First-principles data

orthorhombic Cr1 Mn1 Sb2 (space group No. 58), in the unit cell of CrMnAs2 by DFT-PBEsol → mean distance to the nearest neighbour 2.466 Å, mean distance from the Sb site to its 6 nearest neighbours 2.471 Å
tetragonal Ag1 F3 Li2 (space group No. 139), in the unit cell of NaLi2F3 by DFT-PBE → mean distance to the nearest neighbour 1.944 Å, mean distance from the Ag site to its 6 nearest neighbours 2.241 Å
cubic O3 W1 (space group No. 221) by DFT (r2SCAN) → mean distance to the nearest neighbour 1.904 Å, lattice constant a 3.808 Å, mean distance from the W site to its 6 nearest neighbours 1.904 Å [measured: a = 3.772 Å (powder)]
AlB3N4 (space group P-43m), +4.5% uniaxial strain along [111], other dimensions held by DFT-PBE → mean distance to the nearest neighbour 1.647 Å, shortest distance from Al to its first shell of neighbours 1.802 Å, longest distance from Al to its first shell of neighbours 1.832 Å
orthorhombic ordered Sn0.5Si0.5Se2 (space group No. 65), in the unit cell of SnGeSe4 by DFT-PBE → mean distance to the nearest neighbour 2.601 Å, mean distance from the Si site to its 6 nearest neighbours 2.570 Å
rock-salt CoO (space group Fm-3m) by DFT-PBE (remark: not the ground state) → mean distance to the nearest neighbour 2.122 Å, lattice constant a 4.243 Å, mean distance from the Co site to its 6 nearest neighbours 2.122 Å [measured: a = 4.26 Å (experimental column of Table I)]
orthorhombic ordered Hf0.25Ti0.75O2 (space group No. 65), (010) in-plane biaxial strain of +1.5%, no out-of-plane cell relaxation by DFT-PBEsol → mean distance to the nearest neighbour 1.977 Å, shortest distance from O to its first shell of neighbours 1.963 Å, longest distance from O to its first shell of neighbours 2.079 Å
tetragonal Hf1 O6 Pb2 Zr1 (space group No. 107), in the unit cell of Pb2ZrTiO6 by DFT-PBE → mean distance to the nearest neighbour 2.118 Å, mean distance from the Hf site to its 5 nearest neighbours 2.027 Å
TiWO5 (space group I4mm), on the lattice of HfWO5 by DFT-PBE → mean distance to the nearest neighbour 1.903 Å, mean distance from the Ti site to its 5 nearest neighbours 1.983 Å
monoclinic Li1 Nb1 O3 (space group No. 12), +1.6% strain along the [100] axis, no transverse cell relaxation by DFT-PBEsol → mean distance to the nearest neighbour 1.971 Å, shortest distance from Li to its first shell of neighbours 2.029 Å, longest distance from Li to its first shell of neighbours 2.105 Å
BaCu2S3 (space group Cmcm), on the lattice of BaFe2S3 by DFT-PBEsol → mean distance to the nearest neighbour 2.382 Å, mean distance from the Cu site to its 4 nearest neighbours 2.250 Å
BiAs5Se2Te7, sheet, on the lattice of BiSb5Se2Te7 by DFT (r2SCAN) → mean distance to the nearest neighbour 2.671 Å, height between the outermost atoms 7.257 Å, mean distance from the As site to its 6 nearest neighbours 2.975 Å
trigonal ordered Hg0.5Mg0.5S (space group No. 156), +2% strain along the [0001] axis, no transverse cell relaxation by DFT-PBE → mean distance to the nearest neighbour 2.525 Å, shortest distance from Mg to its first shell of neighbours 2.501 Å, longest distance from Mg to its first shell of neighbours 2.506 Å
Hf2TiSe3Te3, sheet, +1.5% biaxial strain in its plane by DFT-PBE → mean distance to the nearest neighbour 2.707 Å, height between the outermost atoms 3.487 Å, shortest distance from Se to its first shell of neighbours 2.589 Å, longest distance from Se to its first shell of neighbours 2.701 Å
HfZrTiN3 (space group P3m1), +3% biaxial strain in the (0001) plane, other dimensions held by DFT-PBEsol → mean distance to the nearest neighbour 2.234 Å, shortest distance from Zr to its first shell of neighbours 2.275 Å, longest distance from Zr to its first shell of neighbours 2.335 Å
CdPbO2, sheet by DFT-PBE → mean distance to the nearest neighbour 2.262 Å, height between the outermost atoms 1.704 Å, lattice constant a 4.261 Å, mean distance from the Cd site to its 4 nearest neighbours 2.219 Å
PtS (space group P42/mmc), +1.5% biaxial strain in the (001) plane, other dimensions held by DFT-PBEsol → mean distance to the nearest neighbour 2.326 Å, shortest distance from Pt to its first shell of neighbours 2.326 Å, longest distance from Pt to its first shell of neighbours 2.326 Å
orthorhombic ordered MoS1.5Se0.5 (space group No. 25), (010) in-plane biaxial strain of +3.6%, no out-of-plane cell relaxation by PBE+D3(BJ) → mean distance to the nearest neighbour 2.446 Å, shortest distance from Mo to its first shell of neighbours 2.412 Å, longest distance from Mo to its first shell of neighbours 2.550 Å
monoclinic Ga5 In1 N6 (space group No. 8), in the unit cell of InAl5N6 by DFT (r2SCAN) → mean distance to the nearest neighbour 1.913 Å, mean distance from the Ga site to its 4 nearest neighbours 1.913 Å
NbWAl10 (space group P312), +1.5% biaxial strain in the (0001) plane, other dimensions held by DFT-PBE → mean distance to the nearest neighbour 2.786 Å, shortest distance from Nb to its first shell of neighbours 2.821 Å, longest distance from Nb to its first shell of neighbours 2.904 Å
trigonal Al2 As1 Bi1 (space group No. 156), in the unit cell of Al2AsSb by DFT-PBE → mean distance to the nearest neighbour 2.529 Å, mean distance from the Bi site to its 4 nearest neighbours 2.673 Å
rhombohedral Al2 Cu1 Ni1 (space group No. 160), in the unit cell of NiAgAl2 by DFT-PBE → mean distance to the nearest neighbour 2.574 Å, mean distance from the Cu site to its 12 nearest neighbours 2.756 Å
tetragonal O6 Pb2 Sn1 Zr1 (space group No. 107), in the unit cell of Pb2TiSnO6 by DFT-PBEsol → mean distance to the nearest neighbour 2.100 Å, mean distance from the Zr site to its 6 nearest neighbours 2.027 Å
orthorhombic B8 Re3 W1 (space group No. 44), (001) in-plane biaxial strain of +2.4%, no out-of-plane cell relaxation by DFT-PBEsol → mean distance to the nearest neighbour 1.974 Å, shortest distance from Re to its first shell of neighbours 2.263 Å, longest distance from Re to its first shell of neighbours 2.321 Å